Computed values

| formula | space group | system | functional | remark | volume [Å³ per atom] | experiment |
|---|---|---|---|---|---|---|
| HgZnSe2 | P-4m2 | - | PET-MAD-S 1.6+D3(BJ) (machine-learned potential) | - | 25.6 | - |
| GaAl3PAs3 | Amm2, #38 | (001)-plane biaxial strain: +3% | GFN1-xTB (tight binding) | - | 22.5 | - |
| Zr3Ru6Sn2Ge | Immm, #71 | - | HSE06 | - | 16.0 | - |
| Cd3ZnO4 | P-43m | - | LDA | - | 14.5 | - |
| Ta4N3 | I4/mmm, #139 | +2.4% strain applied along the [001] axis | PBEsol | - | 11.8 | - |
| Cs2P2SO5 | Imm2 | -1% biaxial strain in the (001) plane | PBEsol | - | 23.1 | - |
| GaAl2N3 | Imm2 | +1% biaxial strain in the (001) plane | PBEsol | - | 10.9 | - |
| CrPt5 | P4/mmm, #123 | - | r2SCAN | - | 15.0 | - |
| α-cristobalite SiO2 | - | (110)-plane biaxial strain: +1% | r2SCAN | - | 14.6 | unstrained SiO2 (P41212): volume 14.36 Å³/atom (301 K, diffraction) |
| LaYGaSi | F-43m, #216 | - | PET-OMAD-S (machine-learned potential) | - | 23.1 | - |
| BSe | Fmm2, #42 | - | optPBE-vdW | - | 17.2 | - |
| GdCo2Si2 | I4/mmm, #139 | - | r2SCAN | - | 14.6 | - |
| Sn2TaSe4Te2 | C2/m | +0.5% biaxial strain in the (001) plane | HSE06+D3(BJ) | - | 25.7 | - |
| InGaAl2P2Sb2 | P2, #3 | - | LDA | - | 25.0 | - |
| Sr2Se3 | I4_1md, #109 | under an applied pressure of 1 GPa | HSE06 | - | 27.7 | - |
| TaTiGeSi3 | C2 | - | r2SCAN | - | 14.6 | - |
| GdRhH6 | R-3m | - | PBEsol | - | 8.0 | - |
| PdPtS4Cl4 | P-1, #2 | - | LDA | - | 19.5 | - |
| PbSnTe2 | Pmmn, #59 | - | r2SCAN+rVV10+SOC | - | 32.7 | - |
| TaWS2Se2 | P3m1 | +1% biaxial strain in the (0001) plane | rVV10 | - | 21.0 | - |
| rock-salt SrSe | Fm-3m | - | AM05 | - | 30.2 | volume 30.23 Å³/atom (diffraction) |
| Al5P4Sb | R3m, #160 | (0001)-plane biaxial strain: -0.5% | PBEsol | - | 21.9 | - |
| RbNaAg2Te2 | P-3m1 | - | MACE-MPA-0 (machine-learned potential) | - | 30.5 | - |
| MgZr3N | Pmmm, #47 | under an applied pressure of 8 GPa | HSE06 | - | 17.8 | - |
| FeNiF6 | R-3, #148 | - | PBEsol | - | 11.7 | - |
| zinc-blende InSb | F-43m | -1.2% uniaxial strain along [001] | BEEF-vdW | - | 37.3 | unstrained InSb (F-43m): volume 33.85 Å³/atom (diffraction) |
| CaMgRh2C2 | Fmmm | - | PBEsol | - | 14.6 | - |
| PdIn | R-3m, #166 | - | PET-OMAD-S (machine-learned potential) | - | 17.1 | - |
| BaMoPO6 | P312 | - | SevenNet-l3i5 (machine-learned potential) | not the ground state | 14.2 | - |
| OF2 | I41/amd | - | HSE06+D3 | doubtful: two programs disagree under rVV10 | 17.3 | - |
| Ag2Au2SnPbO4 | C2, #5 | - | PET-MAD-S 1.6 (machine-learned potential) | - | 17.3 | - |
| Ga4PN2Sb | Pm, #6 | - | HISS | - | 16.3 | - |